Computed values

| Formula | Symmetry | System | Functional | Volume [Å³/atom] | measured |
|---|---|---|---|---|---|
| CuAgB2S4 | I-4 | - | PET-OMAD-S (machine-learned potential) | 15 | - |
| rhombohedral IrNaS2 | R-3m | - | r2SCAN | 18 | - |
| rock-salt ScSe | Fm-3m | +2% biaxial strain in the (001) plane | MACE-MPA-0 (machine-learned potential) | 21 | unstrained ScSe (Fm-3m): volume = 20.09 Å³/atom (diffraction) |
| orthorhombic Rh2W | Immm | - | LDA+SOC | 14 | - |
| rhombohedral CsPS2 | R-3m | - | vdW-DF-C09 | 24 | - |
| RbO2Cl | Cmcm | -0.5% biaxial strain in the (001) plane | PBEsol | 20 | - |
| hexagonal GaAgHf4N2 | P-6m2 | - | r²SCAN+SOC | 16 | - |
| Ba3MgO | Pm-3m | -2% biaxial strain in the (001) plane | PBEsol | 33 | - |
| orthorhombic Li2SiS3 | Cmc2_1 | at 2 GPa | WC | 19 | - |
| rhombohedral ZnNa2GeCl6 | R3 | - | r²SCAN+SOC | 26 | - |
| monoclinic ordered Al0.5Ga0.5SbO4 | P2 | (001) plane strained biaxially by +1% | PET-OMat-S (machine-learned potential) | 11 | - |
| monoclinic ordered ZnGeP1.5As0.5 | C2 | - | N12-SX | 20 | - |
| triclinic LiC2HO2 | P-1 | [100] axis strained uniaxially by +3% | r2SCAN | 10 | unstrained LiC2HO2 (P-1): volume = 9.79 Å³/atom (120 K, diffraction) |
| hexagonal ScKPo2 | P6_3/mmc | - | r2SCAN | 35 | - |
| rhombohedral PtNiF6 | R-3 | - | r²SCAN+rVV10 | 12 | volume = 12.00 Å³/atom (diffraction) |
| orthorhombic ThCa2S4 | Cmmm | - | r2SCAN | 28 | - |
| hexagonal BeNaAs | P6_3/mmc | - | PBEsol+D3(BJ) | 18 | volume = 18.85 Å³/atom (diffraction) |
| 3R-TaSe2 | - | - | rVV10 | 23 | TaSe2 (P63/mmc): volume = 21.67 Å³/atom (diffraction) |
| tetragonal Al2AgZr | P4/mmm | - | LDA | 17 | - |
| trigonal Ag2MgTe2 | P-3m1 | - | r2SCAN | 25 | - |
| rhombohedral MoB3 | R-3m | - | WC | 9 | - |
| hexagonal PtBa | P6_3/mmc | - | SG4 | 29 | volume = 30.01 Å³/atom (293 K, diffraction) |
| Nb2MoAu2 | I4/mmm | - | HSE06 | 17 | - |
| WHf2S2Se4 | C2 | - | r²SCAN+rVV10 | 22 | - |